First-principles data

HSE06 predicts that hexagonal Rb3Sb (space group P63/mmc) has a computed E_g^dir of 0.77 eV, a computed band gap including spin-orbit coupling of 0.59 eV and a computed smallest same-k valence-to-conduction gap with SOC of 0.65 eV. In the lab, Rb3Sb (cubic) shows a band gap of 1.0 eV (p-type). In the lab, Rb3Sb (β, Fm-3m) shows a band gap of 1.0 eV.

r2SCAN predicts that Rb3(B12H12)I (space group R-3m) has a V/N of 12.8 Å^3/atom. Measurements on it find a volume of 12.90 Å³/atom (diffraction).

r2SCAN gives Y4BiN3 (space group P63/mmc) a bulk modulus K of 124 GPa.

r2SCAN+rVV10 gives Po3Br (space group P-1) an E_f of -0.14 eV/atom.

r2SCAN+rVV10 shifted to the HSE06 gap gives C28H20N4O10 (space group P-1) a n (λ = 589 nm, E at 42° to a) of 1.52, an index of refraction at 589 nm for light polarized 20° from the c-axis of 2.16 and a refractive index at 589 nm in a direction 21° from the b axis of 2.88.

r2SCAN shifted to the HSE06 gap predicts that CaZnO2 (space group Pna21) has a direct-transition absorption onset at α = 1 × 10⁴ cm⁻¹ of 3.90 eV, a computed excess of the optical onset over the energy gap of 0.05 eV, a direct-transition absorption onset at α = 10 × 10⁴ cm⁻¹ of 4.66 eV, a direct optical absorption coefficient α at λ = 589 nm of 0.00 per μm and an ideal solar cell efficiency for a 0.5 μm thick absorber with direct absorption only of 0.1 %.

r2SCAN predicts that K3Os2P3 (space group P21/m) has a plasma frequency of 1.58 eV, a Fermi-surface rms average of v_F of 1.86 ×10⁵ m/s, a ρ·λ of 41.5 ×10⁻¹⁶ Ω m², a lowest Drude plasma frequency of 0.44 eV, a Drude plasma energy (maximum over directions) of 2.40 eV and a resistivity × MFP along the best axis of 20.1 ×10⁻¹⁶ Ω m².

r2SCAN gives VFe3Ga (space group Cmcm) a g(E_F) of 0.60 per eV per atom.